- ZrPtSi₂ (space group P2₁/m), neutral interstitial Si, periodic cell with 32 atoms: HSE06 density of states within about 0.4 eV of the Fermi level 0.248 states/eV per atom
- Fe14CoPt (space group Pm-3m), neutral Fe vacancy (site 2 of 3), 32-atom cell: r2SCAN density of states within about 0.4 eV of the Fermi level 0.560 states/eV per atom, spin polarisation near the Fermi level -53.68 %, net spin moment of the cell 78.29 μB, largest spin moment on one atom 2.994 μB
- Ag₃In₇Sn₂ (space group P3m1), neutral In-on-Sn antisite (next to 3 Ag, 3 In and 6 Sn), periodic cell with 36 atoms: LDA density of states within about 0.4 eV of the Fermi level 0.394 states/eV per atom
- Sc₃Pd₂ (space group R3̄): PBEsol density of states within about 0.4 eV of the Fermi level 1.097 states/eV per atom
- Fe₆CoPd (space group R3̄m), Mn substituting for Fe (next to 1 Co, 10 Fe and 3 Pd), site fraction 1/24: r2SCAN density of states within about 0.4 eV of the Fermi level 0.496 states/eV per atom, spin polarisation near the Fermi level -46.68 %, net spin moment of the cell 76.61 μB, largest spin moment on one atom 3.647 μB
- Zr₂InGa₂ (space group P4/mbm): LDA density of states within about 0.4 eV of the Fermi level 0.479 states/eV per atom
- LaNi₂GeN (space group C2/c), neutral Ni-site vacancy, periodic cell with 30 atoms: r2SCAN density of states within about 0.4 eV of the Fermi level 0.603 states/eV per atom
- ZrTa₂WC₄ (space group I4̄m2): optPBE-vdW density of states within about 0.4 eV of the Fermi level 0.378 states/eV per atom
- Pd₃Ge (space group Pnma): SG4 density of states within about 0.4 eV of the Fermi level 0.309 states/eV per atom
- Sr₃Pd₇Si₂ (space group C2/m): HSE06 density of states within about 0.4 eV of the Fermi level 0.310 states/eV per atom
- anti-CdI2-type dititanium monoxide, N substituting for O, 11.1% N doping: GFN1-xTB (tight binding) density of states within about 0.4 eV of the Fermi level 2.594 states/eV per atom
- La₄Al₃O₁₀ (space group I4/mmm), C substituting for O (site 3 of 4), 10% C doping: r2SCAN+D3(BJ)-ATM density of states within about 0.4 eV of the Fermi level 0.157 states/eV per atom
- W3ReSSe7 (space group Pm): r2SCAN density of states within about 0.4 eV of the Fermi level 0.206 states/eV per atom, spin polarisation near the Fermi level 12.71 %, largest spin moment on one atom 0.383 μB
- MgTi (space group P4/nmm), Sn substituting for Mg, site fraction 1/18: HSE12s density of states within about 0.4 eV of the Fermi level 0.519 states/eV per atom
- PdSe₂ (palladium diselenide) (space group Pa3̄), In substituting for Pd, site fraction 1/8: PBEsol density of states within about 0.4 eV of the Fermi level 0.559 states/eV per atom
- Sc₅SiSeS₃ (space group Cm): AM05 density of states within about 0.4 eV of the Fermi level 0.442 states/eV per atom
- Mg₆Ni₂Ag (space group C2/m): PBEsol density of states within about 0.4 eV of the Fermi level 0.442 states/eV per atom
- Mg2IrSi2 (space group P4/mbm), neutral Si interstitial, 40-atom cell: HSE12s density of states within about 0.4 eV of the Fermi level 0.144 states/eV per atom
- Au2Ag7 (space group P-31m), Ni substituting for Au, 16.7% Ni: MGGAC (remark: doubtful) density of states within about 0.4 eV of the Fermi level 0.284 states/eV per atom
- xifengite (Fe₅Si₃), Ru substituting for Fe (8-fold site), site fraction 1/20: LDA density of states within about 0.4 eV of the Fermi level 0.990 states/eV per atom, spin polarisation near the Fermi level -35.30 %, net spin moment of the cell 28.71 μB, largest spin moment on one atom 1.755 μB
- gamma′-trinickel aluminide: optB88-vdW density of states within about 0.4 eV of the Fermi level 0.924 states/eV per atom, largest spin moment on one atom 0.247 μB [expt.: ordered moment 0.075 μB (cubic Cu3Au type (L1_2), for Ni, magnetisation)]
- Ta₂PdC (space group R3̄m): MS1 density of states within about 0.4 eV of the Fermi level 0.537 states/eV per atom
- Fe₂PtPd (space group P2/m), Au substituting for Pt, site fraction 1/8: r2SCAN density of states within about 0.4 eV of the Fermi level 0.604 states/eV per atom, spin polarisation near the Fermi level -59.92 %, net spin moment of the cell 56.11 μB, largest spin moment on one atom 3.280 μB
- TiSnNbS6 (space group Cm), Bi substituting for Sn, 25% Bi: rVV10 density of states within about 0.4 eV of the Fermi level 0.245 states/eV per atom
- ScPt₂Sn (space group P6₃/mmc), neutral O in an interstitial position, periodic cell with 32 atoms: vdW-DF3-opt2 density of states within about 0.4 eV of the Fermi level 0.408 states/eV per atom
- Mg₁₄AlSn (space group P312), neutral Mg-site vacancy (next to 2 Al and 10 Mg), periodic cell with 48 atoms: BEEF-vdW density of states within about 0.4 eV of the Fermi level 0.446 states/eV per atom
- LaIrPdAs₂ (space group P4/nmm), Zr substituting for La, site fraction 1/8: PBEsol density of states within about 0.4 eV of the Fermi level 0.422 states/eV per atom
- Ni₃Ge₂ (space group P2/c), As substituting for Ge (6-fold site), site fraction 1/12: HSE06 density of states within about 0.4 eV of the Fermi level 0.327 states/eV per atom
- ZrTi₃N (space group Pm3̄m), neutral Ti-on-Zr antisite, periodic cell with 35 atoms: PBEsol density of states within about 0.4 eV of the Fermi level 0.952 states/eV per atom
- TiCoNi₄Al₄ (space group P1), neutral Ni-site vacancy (next to 6 Al and 2 Ti), periodic cell with 30 atoms: LDA density of states within about 0.4 eV of the Fermi level 0.578 states/eV per atom
- Ti₁₁PbAu₄ (space group Cc), middle dopant pair: HSE06 density of states within about 0.4 eV of the Fermi level 0.684 states/eV per atom
- LaCo₂Zn₅ (space group Immm): PBEsol density of states within about 0.4 eV of the Fermi level 0.632 states/eV per atom